First-principles data

When the (111) Rb3AlO3 surface (P-1) is calculated with r2SCAN, the surface energy per unit area is 0.38 J/m^2.
We ran r2SCAN+rVV10 on the (100) Ba2InSb2F surface (P212121) and found that its surface energy per unit area is 0.70 J/m^2.
When Tl8Al4Si2Te3Se11 (P1) is calculated with r2SCAN+rVV10, the G-modulus is 7 GPa and the E-modulus is 18 GPa.
When Na6Ag4Mg5Si5O20 (I-4) is calculated with r2SCAN+rVV10, the magnetic moment per atom is 0.00 μB/atom.
We ran r2SCAN on the (150) ordered Mg0.4Zn0.6O surface (Pna21) and found that its surface energy per unit area is 1.26 J/m^2.
We ran r2SCAN on NaCl-type GaN and found that its magnetic moment per atom is 0.00 μB/atom.
We ran r2SCAN+U on Ni3PtO8 (P4332) and found that its magnetic moment per atom is 0.00 μB/atom.
We ran r2SCAN on Ac4SbSi2O8F (P21/m) and found that its computed electronic band gap is 2.44 eV.
We ran r2SCAN on the (100) Ca3Ag8PbV16O48 surface (P422) and found that its surface energy per unit area is 0.62 J/m^2.
When TiTa11WSi3B14 (Pmmn) (element: Si) is calculated with PBEsol, the surface energy γ of the lowest-energy face in its most stable termination is 2.68 J/m^2, the work function of the most stable termination of the lowest-energy surface is 4.95 eV and the plan-view Si share of the lowest-surface-energy plane is 88 %.
When Si3N4 (R3) is calculated with r2SCAN, the ΔHf is -1.12 eV per atom. In experiments on Si3N4 (P63), the formation enthalpy is -828 kJ/mol, or -1.226 eV/atom (powder, 298.15 K, fluorine combustion calorimetry).
We ran r2SCAN on BeAl4B2O10 (P-1) and found that its mass density is 3.75 g/cc, its decomposition energy ΔEd (compound minus competing phases) is 71 meV/atom and its E_coh is 6.47 eV per atom.